Simulation summary

Task: estimate the r2SCAN+D3(BJ)-ATM result for Mg$_2$SO in No. 65 (+3.6% shear deformation between [010] and [100]) (remark: without LO-TO splitting).
Answer: highest-frequency Γ mode without LO–TO splitting 556 1/cm

Task: estimate the HSE06+BSE result for MgZrO$_3$ (magnesium zirconate) in No. 161.
Answer: lowest direct exciton binding energy 0.854 eV, energy of the lowest optically active exciton 5.670 eV and refractive index at 589 nm including excitonic effects 2.104

Task: estimate the RPA@r2SCAN result for Li$_3$SbS$_4$ (lithium thioantimonate) in No. 121.
Answer: formation energy -1.09 eV/atom

Task: estimate the r2SCAN result for LaTiNi2Zn in I-4m2 (remark: without LO-TO splitting).
Answer: highest-frequency Γ mode without LO–TO splitting 220 1/cm

Task: estimate the r2SCAN result for Nb$_4$Pt in No. 69.
Answer: DOS within ~0.2 eV of E$_F$ 1.034 states/eV per atom

Q: What does HSE06 give for hexagonal gallium nitride (+3% equibiaxial strain in (10$\bar{1}$0))?
A: The lowest Γ-point phonon frequency excluding acoustic modes (imaginary reported as negative) is 143.8 1/cm.

Q: What does r2SCAN give for FeSi-type cobalt monosilicide (-1.2% [110] uniaxial strain) (remark: without LO-TO splitting)?
A: The highest-frequency Γ mode without LO–TO splitting is 449 1/cm.
When unstrained CoSi (P213) is measured, the highest zone-centre phonon is 420 cm⁻¹ (single crystal, infrared reflectivity).

Q: What does PET-MAD-S 1.6 (machine-learned potential) give for Hf$_2$Ti$_3$MoN$_6$ in No. 164?
A: The elastic tensor component C$_{44}$ is 183.3 GPa, the Poisson's ratio (Voigt–Reuss–Hill average) is 0.279, the polycrystalline P-wave velocity is 6.719 km s⁻¹, the transverse acoustic velocity v$_T$ in polycrystalline form is 3.722 km s⁻¹ and the elastic Debye temperature θ$_D$ is 566.9 K.

Q: What does r2SCAN give for Rb$_2$TeCl$_4$I$_2$ in No. 139 (at 4.5 GPa)?
A: The volume is 29.6 A^3/atom.

Task: estimate the RPA@r2SCAN result for Mg$_2$NH in No. 166.
Answer: formation energy -0.64 eV/atom

Task: estimate the r2SCAN result for AlAu in No. 187 (m/n superlattice, m = 3, n = 3).
Answer: density ρ 11.03 g/cm^3, mean nearest-neighbour (NN) spacing 2.704 angstrom, lattice parameter along the a axis 2.992 angstrom, length of lattice vector c 13.05 angstrom, mean separation ⟨d⟩ between aluminum and its 12 closest neighbors 2.857 angstrom and mean separation ⟨d⟩ between gold and its 12 closest neighbors 2.915 angstrom
In the lab, AlAu (monoclinic B31, P21/m) shows a density of 10.7 g/cm³.

Task: estimate the evGW0@r2SCAN result for NaMoAl$_2$F$_6$ in No. 225.
Answer: theoretical bandgap energy 3.03 eV

Q: What does DD-PBE0 give for Cs$_3$Au$_3$P$_2$ in No. 166 (uniaxially strained by +2.25% along [11$\bar{2}$0], zero transverse strain)?
A: The theoretical bandgap energy is 1.99 eV.

Task: estimate the WC result for ZrTi3Ag4 in P4mm.
Answer: DOS within ~0.2 eV of E$_F$ 0.608 states/eV per atom

Q: What does PBEsol give for La4Pt2CuAg5 in Fmm2?
A: The volume is 22.7 A^3/atom.

Task: estimate the PET-OMat-S (machine-learned potential) result for Mo$_4$AlPt$_3$ in No. 38.
Answer: compression modulus 234 GPa

Q: What does rVV10 give for NaAlP$_2$S$_6$ in No. 5?
A: The volume is 21.3 A^3/atom.

Q: What does r2SCAN give for Sc$_2$FeRuIn$_2$ in No. 38 (+2.4% [100] uniaxial strain)?
A: The lowest Γ-point phonon frequency excluding acoustic modes (imaginary reported as negative) is 110.8 1/cm.

Task: estimate the HSE06 result for Na$_2$CuBi in No. 63.
Answer: lowest Γ-point phonon frequency excluding acoustic modes (imaginary reported as negative) 56.64 1/cm

Task: estimate the PET-MAD-S 1.6 (machine-learned potential) result for MoW$_2$N$_3$ in No. 8.
Answer: formation energy -0.28 eV/atom

Q: What does r2SCAN give for TiPt$_3$ in No. 139?
A: The intrinsic resistivity at 300 K is 19.9 μΩ cm.

Q: What does PBEsol give for MgWO$_4$ (magnesium tungstate) in No. 88?
A: The orientationally averaged electronic relative permittivity ε$_r$,∞ is 4.435 and the long-wavelength index of refraction (isotropic average) is 2.106.
When MgWO4 (P2/c) is measured, the refractive index is 2.167 (at 1064 nm, greatest principal value, prisms).

Q: What does HSE06 give for Mg2Ru2O8ClF in Cm (remark: doubtful: it relaxed to a cell whose proportions differ from the given one's by over 8%)?
A: The highest spin magnetic moment among all atomic sites is 0.433 Bohr magnetons and the ΔH$_{mix}$ relative to MgRuO$_4$F (C2/m) and MgRuO$_4$Cl (C2/m) is 5.147 meV atom⁻¹.

Task: estimate the r2SCAN result for CrB-type NbB in Cmcm (+0.8% biaxial strain in the (001) plane).
Answer: lowest Γ-point phonon frequency excluding acoustic modes (imaginary reported as negative) 215.5 1/cm

Task: estimate the PBEsol result for SrPt$_2$ZnCd in No. 119.
Answer: formation energy -0.54 eV/atom

Task: estimate the SevenNet-l3i5 (machine-learned potential) result for C$_5$Sn$_3$ in No. 160.
Answer: lowest Γ-point phonon frequency excluding acoustic modes (imaginary reported as negative) -440.5 1/cm

Task: estimate the LDA result for Rb$_2$Te (rubidium telluride) in No. 129.
Answer: formation energy -0.98 eV/atom

Task: estimate the GFN1-xTB (tight binding) result for h-BN in P63/mmc (+2.4% uniaxial strain along [1-100]).
Answer: total energy per atom referenced to zero strain 12.39 meV atom⁻¹ and uniaxial stress (+ tensile, − compressive) 17.62 GPa

Task: estimate the r2SCAN result for CdSiN$_2$ in No. 122 (+1.2% equibiaxial strain in (001)).
Answer: strain component in the direction normal to (001) -1.661 %

Q: What does PBEsol+U give for SrCrF$_6$ in No. 149?
A: The compression modulus is 36 GPa.

Q: What does MACE-MPA-0 (machine-learned potential) give for La$_2$CdPbO$_4$Br$_2$ in No. 38?
A: The formation energy is -2.32 eV/atom.

Q: What does HSE06 give for TiTa2C2 in Immm?
A: The volume is 12.6 A^3/atom.